Computed values

FeCuO [P4/nmm], sheet, 2 layers | HSE06 (remark: not the ground state; doubtful) | WF: 3.95 eV
InAlBP3 [Imm2, #44] | GGA-PBEsol | m_h* (harmonic average over directions): 0.235 m_e | Voigt–Reuss–Hill shear modulus: 48.70 GPa | modulus of elasticity (Hill average): 124.7 GPa | isotropic Poisson ratio (VRH): 0.281 | estimated Vickers hardness (empirical correlation): 7.353 GPa
Pt(110) surface [I4/mmm, #139], 7.1 Å thick film | r²SCAN | mean nearest-neighbour (NN) spacing: 2.714 Å | height difference between the highest and lowest nuclei in the film: 4.805 Å | minimum interatomic distance: 2.714 Å
FeCo2Ni(110) surface [P4mm, #99], 3.5 Å thick film | HSE06 (remark: doubtful) | WF: 4.19 eV
Ti6InBi [Pm-3], neutral Ti-on-In antisite, 32-atom cell | r²SCAN | density of states within about 0.4 eV of the Fermi energy: 1.310 states/eV per atom
Ag2B2TeSe3 [P1, #1] | evGW0@PBEsol | calculated bandgap: 2.07 eV
CaMgAg3AuIn2 [Cm, #8] | GGA-PBEsol | density ρ: 8.643 g/cc | mean nearest-neighbour (NN) spacing: 2.848 Å | average distance d_avg from Au to the 11 nearest atoms: 3.030 Å | average distance d_avg from Ag to the 11 nearest atoms: 3.047 Å
NiSnBi(11-20) surface [R-3m, #166], 4.2 Å thick film | LDA (remark: doubtful: it includes the strain energy of another functional's geometry) | E_surf: 0.84 J/m2
B1 SrO | GGA-PBEsol | average volume per atom: 16.8 Å^3/atom; vs lab value: volume 17.19 Å³/atom (298 K, diffraction)
ScCuGa2 [Cmcm, #63], substitutional Au on the Cu site, 1 out of 8 | r2SCAN+SOC (remark: doubtful: it includes the strain energy of another functional's geometry) | substitutional energy: -0.47 eV
ZrAuCu4 [F-43m, #216], neutral missing Au atom, 24 atoms/cell | r²SCAN | average outward relaxation of the first-neighbor shell around the defect: -0.018 Å | maximum change in position of a host atom: 0.041 Å
HfZrCTe(11-20) surface [P-3m1, #164], 5.2 Å thick film | GGA-PBEsol | density of states within about 0.2 eV of the Fermi energy: 0.615 states/eV per atom
Ti2Te(001) surface [I4/mmm, #139], 13.1 Å thick film | r2SCAN+SOC | WF: 3.98 eV
Bi2Te3, neutral missing Te atom (site 3 of 3) in a sheet, 30 atoms/cell | r²SCAN | thickness between the outermost atoms: 6.567 Å | average outward relaxation of the first-neighbor shell around the defect: -0.135 Å | maximum change in position of a host atom: 0.243 Å
Rb2Pt3S4 [Fmmm, #69] | SevenNet-0 (machine-learned potential) | ΔE_f: -0.73 eV atom⁻¹
Zr6CoRu3Sn6 [P-6] | PET-OMat-S (machine-learned potential) | Voigt–Reuss–Hill shear modulus: 54.54 GPa | modulus of elasticity (Hill average): 141.4 GPa | highest zone-center phonon frequency of the computed cell: 217.5 1/cm | enthalpy of mixing ΔH_mix from the P-62m end members Zr3Co2Sn3 and Zr3Ru2Sn3: -0.696 meV per atom | isotropic Poisson ratio (VRH): 0.296 | v_L (polycrystal): 4.745 km s⁻¹
La8As5S3 [R-3m, #166] | WC | ΔE_f: -1.90 eV atom⁻¹
Pd4Cu5 [I4/mmm, #139] | MACE-MPA-0 (machine-learned potential) | ΔE_f: -0.09 eV atom⁻¹
YNiCuSi2 [I-4m2], neutral Si vacancy, 25-atom cell, from the pure elements | PET-OMat-S (machine-learned potential) | defect formation energy: 2.54 eV
ordered Zr0.75Ti0.25N [P-1, #2], neutral missing Zr atom (site 2 of 2), 32 atoms/cell | HSE06 | density of states within about 0.4 eV of the Fermi energy: 0.239 states/eV per atom
Ba2IrGaN [P4/mmm, #123] | TM (remark: doubtful: the cell's symmetry or starting geometry may have kept it from a lower structure) | density of states within about 0.4 eV of the Fermi energy: 0.600 states/eV per atom
TaWMo2N4 [C2], neutral Mo vacancy (site 2 of 2), 24-atom cell, from the pure elements | GGA-PBEsol | defect formation energy: -0.96 eV
Ba4Sn2SiGe9 [Cm] | HSE06 (remark: doubtful: it includes the strain energy of another functional's geometry) | enthalpy of mixing ΔH_mix from the Cm end members Ba4Sn3Ge9 and Ba4Si3Ge9: 3.448 meV per atom
alpha-WP2, neutral interstitial C atom, 36 atoms/cell | GGA-PBEsol | density of states within about 0.4 eV of the Fermi energy: 0.286 states/eV per atom
Ti3Rh2NiGaAl2 [Amm2, #38], substitutional Nb on the Ti site (site 1 of 2), 16.7% Nb substitution | r2SCAN+rVV10 | density of states within about 0.4 eV of the Fermi energy: 0.484 states/eV per atom
Pd8Si2P [P-1], neutral Si vacancy, 33-atom cell | HSE06 | density of states within about 0.4 eV of the Fermi energy: 0.290 states/eV per atom
Ni3Au4 [I4/mmm, #139], substitutional Ga on the Au site (13-fold site), 1 out of 20 | GGA-PBEsol | substitutional energy: -0.88 eV
PbMn2Br6 [C2/m, #12], two-dimensional structure, 2-layer slab | LDA | max. atomic spin moment m_s: 4.737 Bohr magnetons
Zr2Ti3N5 [Immm] | GGA-PBEsol | calculated bandgap: 0.00 eV
Ca3LaTi4O12 [Pm], V substituting for Ti (site 2 of 2), 1 in 8 | GGA-PBEsol | density of states within about 0.4 eV of the Fermi energy: 0.204 states/eV per atom | electron spin polarization in an energy window around E_F: 30.44 % | total magnetic moment per cell: 2.367 Bohr magnetons
Y3PtAu2In3(10-10) surface [P-62m, #189], 6.6 Å thick film | vdW-DF3-opt1 | WF: 3.53 eV
AuAsTe [Pca2_1, #29], two-dimensional structure, 2-layer slab | rVV10 | ionization potential (IP): 4.84 eV